Simulation summary

| compound | symmetry | case | theory | remark | low-frequency dielectric constant | experimental value |
|---|---|---|---|---|---|---|
| CdZn2S3 | Cc | at 8 GPa | DFT (PBEsol) | - | 8 | - |
| Ca2AsF | Pmmn | - | DFT (PBEsol) | doubtful | 15 | - |
| 3R-CuGaO2 | - | +1.6% uniaxial strain along [0001] | DFT (PBEsol) | - | 11 | - |
| Ba3Sn2O7 | Cmmm | -1% biaxial strain in the (001) plane | DFT (r2SCAN) | - | 21 | - |
| BeCdO2 | Pmn2_1 | - | DFT (r2SCAN) | - | 12 | - |
| Mg2CdZnSe4 | Cm | +1.6% biaxial strain in the (001) plane | DFT (PBEsol) | - | 9 | - |
| Cs2SiCl5Br | I4mm | - | DFT (r2SCAN) | - | 5 | - |
| LaScTa2O8 | C2 | - | DFT (PBEsol) | - | 32 | - |
| BiSbO4 | I4_1/a | - | r²SCAN+D3(BJ) | - | 33 | BiSbO4 (C2/c): static permittivity 19.3 (powder, microwave dielectric measurement) |
| SrNb2O6 | C2/m | - | DFT (r2SCAN) | - | 15 | SrNb2O6 (P21/c): static permittivity 28 (polycrystal, 92% dense, 295 K, dielectric spectroscopy) |
| KHBr2 | R-3m | - | DFT (r2SCAN) | - | 8 | - |
| ScNbO4 | C2/c | - | DFT (r2SCAN) | - | 29 | - |